| crystal | symmetry | case | functional | remark | result | measured |
|---|---|---|---|---|---|---|
| antifluorite SnMg₂ | Fm3̄m | at 2 GPa | GGA-PBEsol | doubtful | density of states within about 0.2 eV of the Fermi energy 0.073 states/eV per atom | - |
| rhombohedral Ga₂Li₃ | R3̄m | - | GGA-PBEsol | - | density of states within about 0.2 eV of the Fermi energy 0.183 states/eV per atom; ħω_p (directional average) 5.680 eV; in-plane Drude plasma frequency 5.899 eV; intraband plasma energy for polarisation parallel to the c axis 5.214 eV; (ρλ)_avg over directions 15.12 10⁻¹⁶ Ω m²; in-plane ρλ product 14.04 10⁻¹⁶ Ω m² | - |
| trigonal NbMoSi | P3m1 | on the lattice of TaNbSi | GGA-PBEsol | - | density of states within about 0.2 eV of the Fermi energy 0.658 states/eV per atom; mean Fermi speed 5.544 10⁵ m/s; ħω_p (directional average) 5.951 eV; in-plane Drude plasma frequency 6.060 eV; intraband plasma energy for polarisation parallel to the c axis 5.727 eV; (ρλ)_avg over directions 8.441 10⁻¹⁶ Ω m² | - |
| orthorhombic CuAl | Pmma | - | LDA | - | density of states within about 0.2 eV of the Fermi energy 0.193 states/eV per atom | - |
| hexagonal SiC | P6₃/mmc | - | GGA-PBEsol | - | density of states within about 0.2 eV of the Fermi energy 0.114 states/eV per atom; relative energy vs. the wurtzite polymorph 703.7 meV per atom | - |
| 4H-Ag | P63/mmc | started as P63/mmc | GGA-PBE | - | density of states within about 0.2 eV of the Fermi energy 0.278 states/eV per atom | - |
| CoNiSi2 | P4/mmm | - | WC | - | density of states within about 0.2 eV of the Fermi energy 0.527 states/eV per atom; mean Fermi speed 4.145 10⁵ m/s | - |
| C15 Pt₂Sr | - | - | GGA-PBEsol | - | density of states within about 0.2 eV of the Fermi energy 0.682 states/eV per atom; ħω_p (directional average) 4.563 eV; (ρλ)_avg over directions 11.63 10⁻¹⁶ Ω m² | - |
| tetragonal RhO₂ | P4₂/mnm | - | GGA-PBEsol | - | density of states within about 0.2 eV of the Fermi energy 0.594 states/eV per atom; ħω_p (directional average) 3.719 eV; in-plane Drude plasma frequency 3.897 eV; intraband plasma energy for polarisation parallel to the c axis 3.333 eV; (ρλ)_avg over directions 11.13 10⁻¹⁶ Ω m²; in-plane ρλ product 10.64 10⁻¹⁶ Ω m² | - |
| orthorhombic CuIrMoW | Pmm2 | - | GGA-PBE | - | density of states within about 0.2 eV of the Fermi energy 0.681 states/eV per atom; mean Fermi speed 4.040 10⁵ m/s | - |
| tetragonal RuMoTi₂ | P4/mmm | - | GGA-PBEsol | - | density of states within about 0.2 eV of the Fermi energy 0.782 states/eV per atom; mean Fermi speed 4.883 10⁵ m/s; Hill-averaged shear modulus GH 82.20 GPa; VRH Young's modulus 218.0 GPa; C11 341.5 GPa; C12 157.5 GPa | - |
| trigonal NbHfC₂ | P3̄m1 | - | GGA-PBE | - | density of states within about 0.2 eV of the Fermi energy 0.329 states/eV per atom; mean Fermi speed 5.324 10⁵ m/s | - |
| C15 Ir₂Ca | Fd3̄m | - | MS2 | - | density of states within about 0.2 eV of the Fermi energy 0.936 states/eV per atom | - |
| cubic InCuAg | F4̄3m | - | r²SCAN | - | density of states within about 0.2 eV of the Fermi energy 0.368 states/eV per atom; mean Fermi speed 12.08 10⁵ m/s; Hill-averaged shear modulus GH 13.64 GPa; VRH Young's modulus 38.76 GPa; C11 100.7 GPa; C12 71.83 GPa | - |
| alpha-Sn | - | -0.8% uniaxial strain along [110] | AM05 | - | density of states within about 0.2 eV of the Fermi energy 0.065 states/eV per atom; strain energy Es 0.375 meV per atom; uniaxial stress (tension positive) -0.420 GPa | - |
| B1 ZrN | - | - | rev-vdW-DF2 | - | density of states within about 0.2 eV of the Fermi energy 0.338 states/eV per atom; mean Fermi speed 10.07 10⁵ m/s; ħω_p (directional average) 8.742 eV; (ρλ)_avg over directions 6.718 10⁻¹⁶ Ω m² | ZrN (Fm-3m): plasma energy 8.08 eV (film, Drude-Lorentz fit to a published dielectric function) |
| hexagonal NbP | P6̄m2 | - | r²SCAN | - | density of states within about 0.2 eV of the Fermi energy 0.218 states/eV per atom; mean Fermi speed 3.478 10⁵ m/s; ħω_p (directional average) 2.196 eV; in-plane Drude plasma frequency 1.953 eV; intraband plasma energy for polarisation parallel to the c axis 2.614 eV; (ρλ)_avg over directions 44.48 10⁻¹⁶ Ω m² | - |
| NiAs-type CuSn | P6₃/mmc | +2.4% biaxial strain in the (0001) plane, other dimensions held | r²SCAN | - | density of states within about 0.2 eV of the Fermi energy 0.312 states/eV per atom; mean Fermi speed 11.60 10⁵ m/s; ħω_p (directional average) 8.199 eV; in-plane Drude plasma frequency 8.510 eV; intraband plasma energy for polarisation parallel to the c axis 7.538 eV; (ρλ)_avg over directions 9.175 10⁻¹⁶ Ω m² | - |
| hexagonal PdS | P6₃/mmc | - | GGA-PBEsol | - | density of states within about 0.2 eV of the Fermi energy 0.483 states/eV per atom; mean Fermi speed 4.308 10⁵ m/s; ħω_p (directional average) 4.494 eV; in-plane Drude plasma frequency 3.615 eV; intraband plasma energy for polarisation parallel to the c axis 5.870 eV; (ρλ)_avg over directions 14.47 10⁻¹⁶ Ω m² | - |
| Nb2C | P-3m1 | at 3 GPa | r²SCAN | - | density of states within about 0.2 eV of the Fermi energy 0.339 states/eV per atom; mean Fermi speed 3.456 10⁵ m/s; (ρλ)_avg over directions 24.75 10⁻¹⁶ Ω m²; in-plane ρλ product 26.09 10⁻¹⁶ Ω m²; out-of-plane (c-axis) ρλ product 22.44 10⁻¹⁶ Ω m² | - |
| trigonal Al₃Pt₂ | P3̄m1 | - | r²SCAN | - | density of states within about 0.2 eV of the Fermi energy 0.164 states/eV per atom; ħω_p (directional average) 5.532 eV; in-plane Drude plasma frequency 6.042 eV; intraband plasma energy for polarisation parallel to the c axis 4.336 eV; (ρλ)_avg over directions 17.33 10⁻¹⁶ Ω m²; in-plane ρλ product 14.51 10⁻¹⁶ Ω m² | - |
| tetragonal WTaMo₂N₂ | P4mm | - | revPBE | - | density of states within about 0.2 eV of the Fermi energy 0.370 states/eV per atom | - |
| LuPd2Si2 | I4/mmm | - | LDA | - | density of states within about 0.2 eV of the Fermi energy 0.492 states/eV per atom | - |
| hexagonal Nb₂MoN₃ | P6̄m2 | - | GGA-PBE | - | density of states within about 0.2 eV of the Fermi energy 0.391 states/eV per atom | - |